Calculated properties

silicon dioxide in I4_1/amd / r2SCAN meta-GGA / bulk modulus 252 GPa [experiment: SiO2 (amorphous, fused quartz): bulk modulus = 36.4 GPa (ultrasonic)]
TlBiO4 in P2/c / r2SCAN meta-GGA / volume 13.9 Å³ per atom
BAsF6 in P1 / r²SCAN+rVV10 / volume 13.2 Å³ per atom
Pd3Te2 in Cmcm / r²SCAN+DMFT at 600 K with a fixed double counting / magnetic ions' share of the states at the poorer edge of the gap by DMFT, taken as 0 if there is no gap or a wide band sets it 0.00 %
YScO2(O2) in P-1, no spin / r2SCAN meta-GGA / volume 11.7 Å³ per atom
Be15SiB2C6 in Imm2 / diffusion Monte Carlo on cohesion (with LDA's fixed nodes) / cohesive energy by diffusion Monte Carlo 4.84 eV per atom
aluminium orthoborate in C2/c / AFQMC on cohesion (with the RPA's size correction) / cohesive energy by AFQMC 6.53 eV per atom / share of the cohesive energy that comes from correlation 28 %
AgTiVO5 in P-1 / r2SCAN meta-GGA / energy of formation -2.38 eV per atom
Mg5CrAs4 in R3m / r²SCAN+rVV10 / energy of formation -0.63 eV per atom
Cr5B2As in I4/mcm / r2SCAN meta-GGA / net moment 0.00 μB per atom
CoMnO2(BO3) in P2_1/c / r²SCAN+U / density 5.05 g/cm³ / energy above competing phases 57 meV/atom
InTi4N3 in R-3m / r2SCAN meta-GGA / energy of formation -1.57 eV per atom
WRu3 in P-6m2 / r2SCAN meta-GGA / energy of formation 0.08 eV per atom
Li2Ti2VN5 in C2 / r2SCAN meta-GGA / volume 9.2 Å³ per atom
TaNbMn4Sn2 in P4/mmm, double counting: fixed, bands: r2scan, kelvin: 600 / r²SCAN+DMFT at 600 K with a fixed double counting, paramagnetic / paramagnet's gap by DMFT 0.0 eV / paramagnet's largest lasting local moment along one axis by DMFT 0.80 μB / largest instantaneous local moment along one axis by DMFT 2.11 μB
Al2Se5 in C2 / the learned potential PET-MAD, at its own relaxed structure and not DFT's / volume in a learned potential, at its own relaxed structure 23.58 Å³ per atom / formation energy in a learned potential, at its own relaxed structures -0.629 eV per atom / energy above rivals in a learned potential, at its own relaxed structures 95 meV per atom
Ti4Ru3Cu3 in Pmma / r2SCAN meta-GGA / energy of formation -0.49 eV per atom
Re3C in R-3m / r2SCAN meta-GGA / shear modulus 163 GPa / Young's modulus 430 GPa
Cs8CrO5(N3)3F in P1 / r²SCAN+rVV10 / shear modulus 5 GPa / Young's modulus 14 GPa
scheelite zirconium orthogermanate / r2SCAN meta-GGA / bulk modulus 228 GPa [experiment: bulk modulus = 238 GPa (high-pressure angle-dispersive powder X-ray diffraction)]
KNaNdTaO5 in P4/nmm / r²SCANh / energy of formation -2.98 eV per atom
Na2CuSiO4 in P4_2/m / r²SCAN+U / shear modulus 27 GPa / Young's modulus 74 GPa
Cr2Si in Cmcm / r2SCAN meta-GGA / volume 12.7 Å³ per atom
CaZrTa2O6 in Pmmm / r²SCANh / calculated band gap 0.23 eV
technetium(VI) oxide in Pnma / HSE06 hybrid DFT / calculated least direct gap 1.85 eV / calculated band gap with spin-orbit coupling 1.76 eV / density 4.20 g/cm³ / energy above competing phases 113 meV/atom
Ni2TeS2 in P-1 / r²SCAN+rVV10 (remark: the magnetic order is undecided) / net moment 0.06 μB per atom
MgGeSb2 in I-42d / HSE06 hybrid DFT / calculated least direct gap 0.93 eV
LiBSe2O8 in P-4 / HSE06 hybrid DFT / calculated least direct gap 6.13 eV
UReO6 in P-3 / r²SCAN+rVV10 / density 7.67 g/cm³ / energy above competing phases 32 meV/atom / cohesive energy 6.36 eV/atom / states at Fermi level 0.10 per eV per atom
Li23(O2)24 in C2/m / r2SCAN meta-GGA / energy of formation -0.94 eV per atom
Pd8Te in I4/mmm / r2SCAN meta-GGA / energy of formation -0.13 eV per atom
Li5NbP3 in Imm2 / r2SCAN meta-GGA / bulk modulus 47 GPa